Compound  Space group  Case  experiment  Method  Remark  Result
CuGaO2  Pna21  -1.6% uniaxial strain along [001]  -  HSE  -  energy at which optical absorption first reaches 10 per micrometre 2.779 eV; reflectance (589 nm) 15.69 %; refractive index n (λ = 589 nm) 2.262; optical constant k at λ = 589 nm 0.303; refractive index n (λ = 193 nm) 1.919; optical constant k at λ = 193 nm 0.713
monoclinic BaSrAl₂F₁₀  C2  fixed BaSrGa₂F₁₀ cell  -  GGA-PBEsol  -  m_e* 0.54 m0
tetragonal CaRhCoP₂  I4̄m2  -  -  PET-OMat-S (machine-learned potential)  -  min. optical phonon freq. at Γ (imag. as negative) 135.4 cm⁻¹
IrGa4Al  I4/mcm  -2.4% biaxial strain in the (001) plane  -  PET-MAD-S 1.6 (machine-learned potential)  -  energy difference ΔE with respect to the unstrained lattice 12.39 meV per atom; mean biaxial stress (tension positive) -5.156 GPa
tetragonal BaYMn₄P₄  P4/mmm  pressure: 1.5 GPa  -  r²SCAN  -  density of states within about 0.2 eV of the Fermi energy 0.384 states/eV per atom; spin polarization ratio near the Fermi energy -7.00 %; maximum local spin moment 2.092 μ_B
hexagonal CrSi₂  -  +0.75% (0001) biaxial strain  -  PET-MAD-S 1.6 (machine-learned potential)  -  energy difference ΔE with respect to the unstrained lattice 1.542 meV per atom; mean biaxial stress (tension positive) 2.804 GPa
tetragonal V₆MnRu  P4/mmm  -  -  r²SCAN  -  density of states within about 0.2 eV of the Fermi energy 0.811 states/eV per atom
monoclinic Zn₃HgSSe₃  Pm  -  -  M06-HF  -  calculated lowest direct bandgap 6.694 eV; median energy of optical transitions 11.82 eV
trigonal Lu₃Cu₃SeS₅  P31m  under +1.5% shear between [11̄00] and [112̄0]  -  GGA-PBEsol  -  directionally averaged hole effective mass (harmonic mean) 0.388 m0; energy difference ΔE with respect to the unstrained lattice 0.620 meV per atom; shearing stress (τ) 0.690 GPa
rhombohedral S  R-3  -0.75% biaxial strain in the (11-20) plane  unstrained S (R-3): volume 23.56 Å³/atom (183 K, diffraction)  PET-MAD-S 1.6+D3(BJ) (machine-learned potential)  -  atomic volume 23.4 Å³ per atom
tetragonal CsKGa₂Pb₂  P4mm  -  -  HSE  doubtful: it includes the strain energy of another functional's geometry  ΔE_f -0.16 eV atom⁻¹
monoclinic Na₂AuGaF₆  C2/m  -0.5% (100) biaxial strain  -  PET-OMAD-S (machine-learned potential)  -  atomic volume 14.4 Å³ per atom
BaHSeI  P63mc  on the lattice of BaHSI  -  GGA-PBEsol  -  calculated bandgap 3.08 eV
triclinic PdS₂Br₆  P1̄  pressure: 4 GPa  -  HSE  -  calculated bandgap 1.63 eV
Hf3PtS2Se6  P2/m  -  -  MACE-MPA-0+D3(BJ) (machine-learned potential)  -  ΔE_f -1.09 eV atom⁻¹
trigonal TaNbVN₃  P3m1  +0.5% (0001) biaxial strain  -  r²SCAN  -  calculated bandgap 0.00 eV
orthorhombic Ti₂TaCo  Ama2  fixed Ti₂TaIr cell  -  HSE  -  density of states within about 0.2 eV of the Fermi energy 0.576 states/eV per atom
trigonal Mg₂Hg₆S₅Se₃  P3m1  -  -  PET-OMat-S+D3(BJ) (machine-learned potential)  -  atomic volume 26.3 Å³ per atom
Hg2Zn3Se4Te  R3m  at 2 GPa  -  HSE  -  atomic volume 25.9 Å³ per atom
triclinic C₅₀H₄₈N₆S₂  P1̄  -  -  rVV10  -  shear modulus (VRH average) 3.89 GPa; VRH Young's modulus 10.41 GPa; polycrystalline Poisson's ratio ν (Hill average) 0.336
tetragonal Cu₂RhCo₄Ni  P4/mmm  fixed Ir₂RhCo₄Ni cell  -  GGA-PBEsol  -  magnetization M 1.03 μB/atom
LiMgPdSn-type CrFeCoGe  -  -  -  GGA-PBEsol  -  atomic volume 11.2 Å³ per atom
trigonal Y₃Sb₂Te  P3̄m1  -  -  HSE  -  calculated bandgap 0.00 eV
orthorhombic TaCu₂  Immm  -  -  r²SCAN  -  ΔE_f 0.16 eV atom⁻¹
tetragonal In₂SnF₄  I4/mmm  fixed In₂PbF₄ cell  -  evGW0@r²SCAN  -  energy at which optical absorption first reaches 10 per micrometre 3.595 eV; reflectance (589 nm) 15.82 %; refractive index n (λ = 589 nm) 2.321; optical constant k at λ = 589 nm 0.000; refractive index n (λ = 193 nm) 1.309; optical constant k at λ = 193 nm 1.342
hexagonal CaGa₂  P6/mmm  -  -  r²SCAN  doubtful: it relaxed to a cell whose proportions differ from the given one's by over 8%  density of states within about 0.2 eV of the Fermi energy 0.433 states/eV per atom; average electron speed at the Fermi level 6.007 10⁵ m/s
rhombohedral Ta₃In₂  R3̄m  pressure: 2 GPa  -  r²SCAN  -  calculated bandgap 0.00 eV
Ag4TeF2  I4/mmm  -  -  SevenNet-l3i5+D3(BJ) (machine-learned potential)  -  atomic volume 24.0 Å³ per atom
orthorhombic Cu₄Mg₂SiGeS₈  Amm2  -  -  SevenNet-l3i5 (machine-learned potential)  -  bulk elastic modulus 70 GPa
Sr2CoB2O6  C2/m  -  -  r²SCAN  -  ΔE_f -2.71 eV atom⁻¹
tetragonal ordered Zr₀.₅Ti₀.₅Co  P4/mmm  P4/mmm ordering, 67% unlike pairs  -  r²SCAN  -  magnetization M 0.48 μB/atom
orthorhombic Cu₂HgGeSe₂Te₂  Amm2  uniaxial [100] strain of +1.2%  -  GAM  -  energy difference ΔE with respect to the unstrained lattice 0.511 meV per atom; uniaxial stress (tension positive) 0.559 GPa